* Ag4SrSe2I2 [P4/mmm]: PBEsol directional harmonic mean hole mass ⟨1/mh*⟩⁻¹ 0.420 m_e
* pyrargyrite (Ag3SbS3) [R3c], at 2 GPa: PBE (remark: doubtful) average ε∞ 10.05, long-wavelength index of refraction (isotropic average) 3.170 [expt.: Ag3SbS3 (pyrargyrite, R3c) at ambient pressure: refractive index 3.1 (at 589 nm)]
* ordered Si0.5Ge0.25Sn0.25 [P3m1], -1.5% uniaxial strain along [1-100]: GFN1-xTB (tight binding) wavenumber of the lowest-lying optical phonon at the Brillouin zone centre (negative if imaginary) 49.06 cm⁻¹
* BaAg2SnS4 [I222], +4.5% shear strain between [100] and [010]: PBE mean NN distance 2.544 Å, min. S–1NN distance 2.424 Å, maximum distance from S to its first-shell neighbors 2.473 Å
* CdZn4S3Se2 [R3m]: PBEsol wavenumber of the lowest-lying optical phonon at the Brillouin zone centre (negative if imaginary) 35.89 cm⁻¹
* PtAl2 [I4/mmm], -2% biaxial strain in the (001) plane: PBE wavenumber of the lowest-lying optical phonon at the Brillouin zone centre (negative if imaginary) 169.0 cm⁻¹
* bcc Cs: MACE-MPA-0 (machine-learned potential) atomic volume 138.7 Å^3/atom [expt.: volume 110.45 Å³/atom (5 K, diffraction)]
* BeO [P42/mnm], -2% biaxial strain in the (001) plane: PBE wavenumber of the lowest-lying optical phonon at the Brillouin zone centre (negative if imaginary) 177.8 cm⁻¹, average ε∞ 3.021 [expt.: unstrained BeO (P63mc): electronic permittivity 3 (optical dielectric constant)]